WSn₂S₂Se₄ (P3m1), under 3 GPa pressure | r²SCAN+rVV10 | length of lattice vector a: 3.598 Å | lattice parameter c: 17.47 Å | crystal density: 6.790 g/cm3 | nearest-neighbor distance averaged over all atoms: 2.580 Å | average W-site bond length (6 nearest neighbors): 2.574 Å
RhNi3Cu4 (I4/mmm), at 5 GPa | DFT (r2SCAN) | length of lattice vector a: 3.531 Å | lattice parameter c: 14.31 Å | crystal density: 9.924 g/cm3 | nearest-neighbor distance averaged over all atoms: 2.472 Å | minimum first-shell distance around Cu: 2.464 Å | first-shell Cu bond distance (max.): 2.560 Å
C2H8N6NiS2 (P21/c) | r²SCAN+rVV10 | length of lattice vector a: 9.280 Å | unit-cell edge length b: 6.822 Å | lattice parameter c: 5.875 Å | crystal density: 2.150 g/cm3 | nearest-neighbor distance averaged over all atoms: 1.205 Å | β (conventional cell): 97.07 ° [experiment: a = 9.381, c = 6.057 Å (293 K, X-ray diffraction, on the paper's own axes)]
RuNi₄Al₅ (P4/mmm) | DFT (r2SCAN) | length of lattice vector a: 2.927 Å | lattice parameter c: 14.10 Å | crystal density: 6.469 g/cm3 | nearest-neighbor distance averaged over all atoms: 2.499 Å | minimum first-shell distance around Ni: 2.485 Å | first-shell Ni bond distance (max.): 2.927 Å
TaNi₆Cd (P4/mmm), biaxially strained by -1% in the (001) plane | DFT (r2SCAN) | length of lattice vector a: 3.630 Å | lattice parameter c: 7.389 Å | crystal density: 11.01 g/cm3 | nearest-neighbor distance averaged over all atoms: 2.547 Å | minimum first-shell distance around Ni: 2.540 Å | first-shell Ni bond distance (max.): 2.640 Å
Hf₆Zn₄InPb (I4/mmm), biaxially strained by +1% in the (001) plane | DFT (r2SCAN) | length of lattice vector a: 4.404 Å | lattice parameter c: 23.98 Å | crystal density: 11.81 g/cm3 | nearest-neighbor distance averaged over all atoms: 2.889 Å | minimum first-shell distance around Pb: 3.114 Å | first-shell Pb bond distance (max.): 3.221 Å
Mg₂BeCo₅B₂ (P4/mbm) | DFT (PBE) | length of lattice vector a: 8.610 Å | lattice parameter c: 2.731 Å
FePdPt₂Ni₄ (P4̄m2), under 6 GPa pressure | DFT (PBEsol) | length of lattice vector a: 3.622 Å | lattice parameter c: 14.66 Å | crystal density: 13.60 g/cm3 | nearest-neighbor distance averaged over all atoms: 2.536 Å | minimum first-shell distance around Ni: 2.513 Å | first-shell Ni bond distance (max.): 2.652 Å
C₂N₂ (Pbca), under 1 GPa pressure | HSE06+D3 | length of lattice vector a: 5.904 Å | unit-cell edge length b: 6.937 Å | lattice parameter c: 6.093 Å | crystal density: 1.385 g/cm3 | nearest-neighbor distance averaged over all atoms: 1.152 Å | minimum first-shell distance around N: 1.152 Å
1T-HfSe₂ (P3̄m1) | HSE06+D3 | length of lattice vector a: 3.736 Å | lattice parameter c: 6.332 Å | crystal density: 7.300 g/cm3 | nearest-neighbor distance averaged over all atoms: 2.660 Å | minimum first-shell distance around Hf: 2.660 Å | first-shell Hf bond distance (max.): 2.660 Å [experiment: a = 3.75 Å (hexagonal), density = 7.46 g/cm³]
TiSe₃ (Cmcm), biaxially strained by +2.4% in the (010) plane | r²SCAN+D3(BJ) | length of lattice vector a: 5.437 Å | unit-cell edge length b: 18.35 Å | lattice parameter c: 3.634 Å | crystal density: 5.217 g/cm3 | nearest-neighbor distance averaged over all atoms: 2.459 Å | minimum first-shell distance around Se: 2.317 Å
ordered Cs₀.₅Rb₁.₅PdH₄ (P4̄) | hybrid DFT (HSE06) | length of lattice vector a: 5.982 Å | lattice parameter c: 8.750 Å | crystal density: 3.237 g/cm3 | nearest-neighbor distance averaged over all atoms: 2.041 Å | minimum first-shell distance around Cs: 3.049 Å | first-shell Cs bond distance (max.): 3.189 Å